crystal	space group	system	observed	functional	remark	result
NiSiAs (110)	F-43m	3.9 Å film	-	revPBE	doubtful: it includes the strain energy of another functional's geometry	surface energy σ 0.60 J m-2
NbTiO₄ (010)	Cmmm	10.1 Å film	-	PBE+U	-	vacuum work function 3.87 eV
MoGeSi (100)	I4mm	6.6 Å film	-	PET-MAD-S 1.6 (machine-learned potential)	-	surface energy σ 2.36 J m-2
NbTi₅	Cm	-	-	PBE	-	enthalpy of formation 0.05 eV/atom
Ti₂ZrSr₃O₉	Cmmm	-	-	r2SCAN	-	hole effective mass (harmonic mean over directions) 1.361 m_0
AlV₃	Pm-3n	Si_Al defect, 1 in 8	-	r2SCAN+rVV10	doubtful: it includes the strain energy of another functional's geometry	ΔE_sub -1.32 eV
AlFeBi₂O₆	R3	V_Fe⁰ defect, 40-atom cell	-	PBEsol	not the ground state	average outward displacement of the defect's nearest neighbors 0.134 Å; displacement d_max of the most displaced host atom 0.315 Å
phenacite-type Ge₃N₄ (0001)	-	4.6 Å film	-	r2SCAN	-	electron affinity (EA) 5.57 eV
Al₃Ga₂P₅	Cm	Sn_Ga defect, 1 in 6	-	MS2	-	calculated largest energy gap near the Fermi level 1.860 eV; calculated highest occupied to lowest unoccupied eigenvalue gap 0.000 eV
CdSnTe₂	R-3m	-	-	PBE	doubtful: it includes the strain energy of another functional's geometry	enthalpy of formation -0.25 eV/atom
CdHg3Sb4S8Cl4	Pm	-	-	PET-OMat-S+D3(BJ) (machine-learned potential)	-	volume per atom 23.4 Å³/atom
GaMo₆As	Pm-3	In_As defect, 1 in 4	-	PBE	-	a-axis length 4.979 Å; mean dopant-site bond length (CN = 12) 2.834 Å; change in cell volume per atom 1.222 %
Rh₂ThSi₂	I4/mmm	Ga_Si defect, 1 in 10	-	PBEsol	-	ΔE_sub 0.77 eV
Cd₅SSe₄	Imm2	-	-	Stillinger-Weber (force field)	without LO-TO splitting	highest Γ-point phonon frequency 355 cm-1
CuAgNi₄Sb₂	P4/mmm	-	-	LDA	-	volume per atom 13.4 Å³/atom
TaNb	Cmmm	-	-	PBEsol	-	a-axis length 3.272 Å; lattice parameter b 4.649 Å; unit-cell edge length c 4.633 Å; ρ_calc 12.91 g cm⁻³; mean nearest-neighbor separation 2.836 Å; separation of the closest pair of atoms 2.836 Å
α-SnO	P4/nmm	-	formation enthalpy -285.8 kJ/mol, or -1.481 eV/atom (298 K, Barin thermochemical tables)	PBE+D3(BJ)	-	enthalpy of formation -1.37 eV/atom
Al₂CdPt (10-10)	P-3m1	10.7 Å film	-	PBEsol	-	density of states N(E) averaged over approximately E_F ± 0.2 eV 0.371 states/eV per atom
TiNiGe2	Pmn21	(100) surface, 9.8 Å film	-	r2SCAN	-	vacuum work function 4.36 eV
B8P3N5	Cm	-	-	PBEsol	-	hole effective mass (harmonic mean over directions) 0.318 m_0; ΔH_mix relative to BN (P63mc) and BP (P63mc) 474.9 meV/atom
NiPdGe₂ (100)	Pmn2₁	3.5 Å film	-	PBEsol	-	mean nearest-neighbor separation 2.441 Å; slab thickness between the outermost nuclei 2.690 Å; separation of the closest pair of atoms 2.441 Å
Sn₅Ge₃Si₂	Cm	-	-	GFN1-xTB (tight binding)	-	bulk elastic modulus 66 GPa
Al4As3Sb	Pmm2	-	-	GFN1-xTB (tight binding)	-	volume per atom 22.5 Å³/atom
Pt2Al3	P-3m1	neutral Al vacancy (11-fold site), 30-atom cell, Pt-rich	-	PBEsol	-	ΔE_f 1.22 eV